Computed values

When neutral antisite Ga on the In sublattice (Ga_In) in GaInPSb in R3m, #160 (under -0.75% of biaxial strain in the (0001) plane (on the ordered crystal's own axes), 28-atom cell, from the pure elements) is calculated with MACE-MPA-0 (machine-learned potential), the ΔEf is -0.16 eV. We ran r2SCAN+SOC on the (001) surface of NaTl in Fd-3m (13.4 Å film) (remark: doubtful: it includes the strain energy of another functional's geometry) and found that its specific surface energy is 0.45 J m-2. When Zn3SO2 in Cmc21 is calculated with PET-OMat-S (machine-learned potential), the V/N is 14.6 Å^3/atom. When GeO2 (germanium oxide) in I41/amd, #141 is calculated with DFT (PBEsol), the V/N is 10.5 Å^3/atom. Experiment gives GeO2 (P42/mnm) a volume of 9.26 Å³/atom (diffraction).